DFT results

rev-vdW-DF2 predicts that B2 TiNi (Pm-3m) has a mean atomic volume of 13 A^3/atom. When TiNi (P21/m) is measured, the volume is 13.69 Å³/atom (diffraction).
r²SCAN+U, at 300 K with vibrations gives EuMnO3 (Pnma) a mean atomic volume of 12 A^3/atom. In the lab, it shows a volume of 11.67 Å³/atom (diffraction).